PET-OMAD-S (machine-learned potential) run on KLiZnS2 (No. 119) finished: mean atomic volume = 20 Å^3/atom
WC run on ordered Si1.5Ge1.5N4 (No. 5) (remark: doubtful) finished: reciprocal of the direction-averaged inverse hole effective mass = 1.406 mₑ
PBEsol run on ZrHg3 (Pm-3m), Cu substituting for Zr, 1 in 8 (remark: doubtful) finished: DOS near EF (about ±0.4 eV) = 0.667 states/eV per atom
HSE06@PBE run on 1T-platinum(IV) sulfide (No. 164), ultrathin sheet, thickness of 2 layers finished: computed minimum direct energy gap = 1.986 eV
PBE+D3(BJ) run on TiBr4 (titanium tetrabromide) (No. 15), sulfur replacing bromine (S_Br) (1-fold site), x_S = 12.5% finished: computed maximum bandgap in the neighbourhood of the Fermi energy = 0.503 eV, computed electronic gap between occupied and empty levels = 0.097 eV
LDA run on greenockite (cadmium sulphide), (10-10) face, 7.1 Å slab finished: conduction band minimum below the vacuum level = 4.7 eV [experiment: CdS (P63mc): electron affinity 4.8 eV (single crystal, photoemission)]
revPBE run on Ba2TiNbO6 (No. 123), neutral oxygen vacancy (V_O) (next to 2 Nb), 30-atom host supercell finished: DOS near EF (about ±0.4 eV) = 0.322 states/eV per atom
PBEsol run on Ag2CoSn (No. 216) finished: mean atomic volume = 16 Å^3/atom
HSE06@PBE run on monoclinic InGaO3 (No. 12), (100) face, 12.7 Å slab (remark: doubtful: differences from other cells or methods may come from unequal k-meshes, smearings or other settings) finished: computed minimum direct energy gap = 3.390 eV [experiment: bulk InGaO3 (β-Ga2O3 type, C2/m): band gap 3.3 eV (approximate)]
r2SCAN+SOC run on HfPtSi (No. 62), neutral platinum vacancy (V_Pt), 24-atom supercell, elemental reference states (remark: doubtful: it includes the strain energy of another functional's geometry) finished: formation enthalpy = 2.9 eV
PBEsol run on ordered In1.5Ga0.5O3 (No. 146) (remark: doubtful: it includes the strain energy of another functional's geometry) finished: E_form = -1.7 eV/atom
PBEsol run on rutile WO2 (P42/mnm), (100) surface, 5.0 Å film (remark: doubtful: it includes the strain energy of another functional's geometry) finished: surface energy per unit area = 2.0 J/m²
PBEsol run on BeZn3S3Se (P3m1) finished: mean atomic volume = 19 Å^3/atom
PBE run on ordered Sn0.2Si0.3Ge0.5 (No. 160) finished: computed electronic gap between occupied and empty levels = 0.000 eV
WC run on BAlNP (R3m), (11-20) surface, 9.5 Å film (remark: doubtful: it includes the strain energy of another functional's geometry) finished: surface energy per unit area = 1.6 J/m²
SevenNet-l3i5 (machine-learned potential) run on tetragonal γ-lithium aluminum oxide finished: E_form = -2.7 eV/atom [experiment: formation enthalpy -1188 kJ/mol (298.15 K, isoperibol solution calorimetry)]
PBE run on NbW (No. 65), (010) face, 6.8 Å slab finished: average nearest-neighbor distance ⟨dNN⟩ = 2.760 Å, slab thickness between the outermost nuclei = 4.643 Å, shortest nearest-neighbor distance = 2.710 Å
PBE run on CuZn (R-3m), (10-10) surface, 4.5 Å film finished: electron work function = 4.4 eV
PBE+D3(BJ) run on TiGePTe2 (R3m), sheet, 3 layers (remark: doubtful) finished: electron work function = 4.8 eV
LDA run on ordered Cd0.5Hg0.5S (No. 31), (100) face, 6.2 Å slab finished: conduction band minimum below the vacuum level = 4.4 eV
PET-MAD-S 1.6 (machine-learned potential) run on ordered InAs0.25P0.75 (No. 215) finished: E_form = -0.4 eV/atom
PW91 run on ZrGeSb (No. 129), neutral germanium vacancy (V_Ge), 24-atom host supercell finished: DOS near EF (about ±0.4 eV) = 0.408 states/eV per atom
PBEsol run on Co3Pd (No. 47), (110) face, 6.2 Å slab finished: electron work function = 5.1 eV
PBEsol run on BaSrHfZrO6 (No. 82), (100) face, 8.8 Å slab (remark: doubtful: it includes the strain energy of another functional's geometry) finished: surface energy per unit area = 1.3 J/m²
PBE run on SnGeCr4Si2Se12, sheet finished: average nearest-neighbor distance ⟨dNN⟩ = 2.423 Å, thickness t measured between outermost atomic centres = 3.342 Å, lattice parameter a = 6.367 Å, b-axis lattice constant = 11.05 Å, mean nearest-neighbour (NN) distance of germanium for a coordination number of 4 = 2.394 Å, mean nearest-neighbour (NN) distance of tin for a coordination number of 4 = 2.568 Å
PBEsol run on KHS (potassium hydrogen sulfide) (No. 11), (010) face, 7.3 Å slab finished: slab thickness between the outermost nuclei = 5.819 Å, shortest nearest-neighbor distance = 1.362 Å
LDA run on V3B2 (P4/mbm), (100) surface, 5.7 Å film finished: electron work function = 4.4 eV
PBE run on InGaSbAs (No. 160), (11-20) face, 4.4 Å slab finished: conduction band minimum below the vacuum level = 3.7 eV
PW91 run on PtPdGe2 (Pmn21), (100) surface, 9.1 Å film finished: DOS near EF (about ±0.2 eV) = 0.477 states/eV per atom
PBEsol run on MgAl2TiO6 (No. 164) finished: lattice parameter a = 2.996 Å, c = 14.02 Å
PBE run on Mg2GeSiO6 (No. 146), aluminum replacing silicon (Al_Si), sublattice concentration 1/4 finished: lattice parameter a = 4.923 Å, c = 13.81 Å, mean dopant–neighbour distance over the 6 closest atoms = 1.925 Å, relative change in volume per atom = 1.172 %
optB86b-vdW run on B19 WIr (Pmma), (001) surface, 19.4 Å film finished: DOS near EF (about ±0.2 eV) = 0.765 states/eV per atom